Computed values

PBEsol+D3 predicts that the (11-20) surface of GaAl2As3 in P3m1 (8.0 Å film) has a calculated min. direct gap of 1.410 eV.

r2SCAN+SOC predicts that the (100) surface of InGaNSb in No. 31 (thickness t = 5.7 Å) has a calculated min. direct gap of 1.018 eV.

HISS gives the (010) surface of Cd5S3SeTe in No. 44 (thickness t = 6.4 Å) a calculated min. direct gap of 2.223 eV.

GGA-PBEsol gives the (100) surface of BaSrCdPBi in Cmc21 (6.9 Å film) a calculated min. direct gap of 0.223 eV.

HSE06 hybrid DFT predicts that the (010) surface of SrSnS2 in P21/m (4.1 Å film) has a calculated min. direct gap of 2.688 eV.

HSE06 hybrid DFT predicts that Ba2AuP (barium gold phosphide) in No. 166 has a calculated min. direct gap of 1.300 eV.

HISS gives the (001) surface of BaCu2HfSe4 (barium copper hafnium selenide) in No. 23 (thickness t = 8.5 Å) a calculated min. direct gap of 3.447 eV.

HISS+SOC predicts that PbSn2Se2Te in No. 156 has a calculated min. direct gap of 0.389 eV.

In experiments on BiNbO4 (P-1), the optical gap is 3.36 eV (at an unstated temperature, by diffuse reflectance, on a polycrystal). HISS+SOC predicts that the (010) surface of BiNbO4 in C2/c (16.8 Å film) has a calculated min. direct gap of 3.977 eV.

PBEsol+D3(BJ) predicts that a (010)-cut slab of HCdOF (film thickness ~11 Å, plane indexed on the ordered lattice) has a calculated min. direct gap of 2.077 eV.

HSE06 hybrid DFT gives a sheet of SnPtSe4 in C2/m (1 layer) a calculated min. direct gap of 1.946 eV.

GGA-PBEsol gives the (001) surface of KCN in No. 59 (thickness t = 5.3 Å) a calculated min. direct gap of 5.369 eV.